Q: What does DFT-r2SCAN give for rock salt LaS (under biaxial strain of -2.4% in the (001) plane, other dimensions fixed)?
A: The lowest q = 0 optical phonon frequency ν_opt (minus sign if imaginary) is 258.9 cm-1, the basal-plane resistivity due to electron-phonon scattering at 300 K is 14.42 μΩ-cm, the phonon contribution to the c-axis resistivity at 300 K is 17.20 μΩ-cm, the dimensionless electron–phonon coupling λ_el-ph is 0.411 and the electron mean free path at 300 K is 7.591 nm.
In the lab, unstrained LaS (NaCl type, Fm-3m) shows a resistivity of 30 μΩ cm.

Task: estimate the DFT-PBEsol result for AlB2-type ScB2.
Answer: C33 384.3 GPa, C44 194.8 GPa, Γ-point frequency of the computational cell's topmost phonon branch 766.5 cm-1, Poisson's ratio (Voigt–Reuss–Hill average) 0.121, polycrystalline longitudinal sound velocity 11.23 km/s and polycrystalline transverse sound velocity 7.370 km/s

Task: estimate the DFT-r2SCAN result for cubic RbZnF3 (lattice parameters set to KZnF3 values).
Answer: effective mass of electrons 0.44 mₑ

Task: estimate the DFT-PBEsol result for bcc Li (under biaxial strain of -2.25% in the (111) plane, other dimensions fixed) (remark: doubtful: differences from other cells or methods may come from unequal k-meshes, smearings or other settings).
Answer: room-temperature resistivity 12 μΩ-cm
Experiment gives unstrained Li (Im-3m) a resistivity of 8.55 μΩ cm (273 K, conductivity).

Q: What does DFT-r2SCAN give for rhombohedral Al2AsP (R-3m)?
A: The E_form is -0.3 eV atom⁻¹.

Task: estimate the DFT-r2SCAN result for AlB2-type VB2 (P6/mmm).
Answer: average DOS within approximately ±0.2 eV of the Fermi level 0.372 states/eV per atom, average v_F 5.199 10⁵ m/s, Drude plasma energy ħω_p averaged over directions 6.224 eV, free-carrier plasma energy in the ab plane 5.869 eV, free-carrier plasma energy in the c direction 6.879 eV and directionally averaged resistivity–mean free path product 7.204 10⁻¹⁶ Ω m²

Q: What does WC give for zincite (ZnO)?
A: The effective mass of electrons is 0.15 mₑ.
Experiment gives it an electron mass of 0.24 m_e (wurtzite).

Task: estimate the DFT-PBEsol result for tetragonal Hf2Si (I4/mcm).
Answer: mass per unit volume 11.73 g/cm^3, mean distance to the closest neighbouring atom 2.706 Å, cell parameter a 6.511 Å, unit-cell edge length c 5.143 Å and Si-site bond length averaged over the 10 nearest neighbours 2.733 Å
When it is measured, the density is 11.685 g/cm³ (X-ray) and a = 6.48, c = 5.21 Å (tetragonal).

Task: estimate the DFT-PBE result for rock salt RbCl (Fm-3m).
Answer: volume per atom 38 Å³ per atom
Experiment gives RbCl (Fm-3m) a volume of 35.63 Å³/atom (diffraction).

Q: What does DFT-PBEsol give for trigonal AuAg2In (P3m1)?
A: The directionally averaged resistivity–mean free path product is 13.11 10⁻¹⁶ Ω m², the ρ_0λ within the basal plane is 13.24 10⁻¹⁶ Ω m², the c-axis resistivity–mean free path product is 12.87 10⁻¹⁶ Ω m², the Poisson's ratio (Voigt–Reuss–Hill average) is 0.393, the polycrystalline longitudinal sound velocity is 3.378 km/s and the polycrystalline transverse sound velocity is 1.421 km/s.

Task: estimate the DFT-PBE result for orthorhombic HfZrTi2N4 (Cmmm) (remark: doubtful: it includes the strain energy of another functional's geometry).
Answer: E_form -1.7 eV atom⁻¹

Q: What does DFT-PBE give for LiAg3 (Pm-3m)?
A: The volume per atom is 17 Å³ per atom.

Q: What does DFT-PBEsol give for tetragonal Ti3Ru2Al (P4/mmm)?
A: The average DOS within approximately ±0.2 eV of the Fermi level is 0.622 states/eV per atom, the G_Hill is 80.00 GPa, the Hill Young's modulus E_H is 208.7 GPa, the C11 is 317.6 GPa, the C12 is 105.5 GPa and the C13 is 149.8 GPa.

Q: What does DFT-r2SCAN give for cubic BAs (F-43m) (ε_biax = +2.4% in the (110) plane)?
A: The ΔE vs. the undeformed cell is 16.78 meV atom⁻¹ and the mean in-plane normal stress in the tension-positive convention is 8.136 GPa.

Task: estimate the non-SCC DFTB (tight binding) result for stishovite (SiO2) (at 2.5 GPa).
Answer: volume per atom 7 Å³ per atom
As measured, SiO2 (P42/mnm) at ambient pressure has a volume of 7.75 Å³/atom (diffraction).

Q: What does DFT-PBEsol give for tetragonal Rb (I4/mmm)?
A: The average DOS within approximately ±0.2 eV of the Fermi level is 0.887 states/eV per atom, the average v_F is 7.317 10⁵ m/s, the Drude plasma energy ħω_p averaged over directions is 3.805 eV, the free-carrier plasma energy in the ab plane is 3.802 eV, the free-carrier plasma energy in the c direction is 3.812 eV and the directionally averaged resistivity–mean free path product is 24.79 10⁻¹⁶ Ω m².
When Rb (Im-3m) is measured, the plasma energy is 3.65 eV (from optical plasma edge, core polarisation neglected).

Task: estimate the DFT-r2SCAN result for hexagonal RbAuTe (P63/mmc).
Answer: E_form -0.8 eV atom⁻¹

Q: What does DFT-r2SCAN give for hexagonal TiZrN2 (P-6m2)?
A: The volume per atom is 11 Å³ per atom.

Task: estimate the DFT-PBE result for rock salt TaC (Fm-3m) (under uniaxial strain of +3.6% in the [001] direction, other dimensions fixed).
Answer: ρ_0λ within the basal plane 7.171 10⁻¹⁶ Ω m², c-axis resistivity–mean free path product 7.451 10⁻¹⁶ Ω m², ΔE vs. the undeformed cell 26.65 meV atom⁻¹ and uniaxial stress σ (positive in tension) 20.82 GPa

Q: What does DFT-PBEsol give for cubic Mg3NF3 (Pm-3m) (ε_biax = +1.2% in the (111) plane)?
A: The lowest q = 0 optical phonon frequency ν_opt (minus sign if imaginary) is 187.0 cm-1, the average κ_L at 300 K is 15.44 W/m·K, the basal-plane (⊥ c) lattice thermal conductivity at T = 300 K is 15.24 W/m·K, the lattice thermal conductivity κ_L along c at 300 K is 15.83 W/m·K and the isotropic average of the lattice thermal conductivity tensor at 300 K in the absence of isotopic disorder is 15.78 W/m·K.

Q: What does PBEsol on HSE06 bands + SOC give for tetragonal InGaN2 (P-4m2) (-2.4% [001] uniaxial strain)?
A: The electron mobility (directional average, 300 K) is 2811 cm2/V·s, the longitudinal electron mobility (parallel to stress, 300 K) is 2659 cm2/V·s, the mean electron mobility transverse to the applied stress at 300 K is 2887 cm2/V·s, the isotropically averaged hole mobility (T = 300 K) is 108.7 cm2/V·s, the hole mobility along the stress direction at 300 K is 95.76 cm2/V·s and the 300 K mobility of holes averaged over directions perpendicular to the stress is 115.2 cm2/V·s.

Task: estimate the DFT-PBE result for delafossite CuInO2 (at 6 GPa).
Answer: computed direct gap E_g,dir 0.930 eV

Task: estimate the DFT-PBEsol result for Al (Fm-3m) (-1% biaxial strain in the (110) plane) (remark: doubtful: the k-mesh, or the interpolation on it, may be too coarse).
Answer: mass per unit volume 2.790 g/cm^3, mean distance to the closest neighbouring atom 2.810 Å, shortest Al nearest-neighbour distance 2.810 Å, longest Al–X distance (X = first-shell neighbor) 2.877 Å and relative change in the (110) interplanar spacing 1.367 %
In experiments on unstrained Al (Fm-3m), the density is 2.71 g/cm³ (rolled).

Q: What does DFT-PBEsol give for KYS2 (R-3m)?
A: The effective mass of electrons is 0.54 mₑ.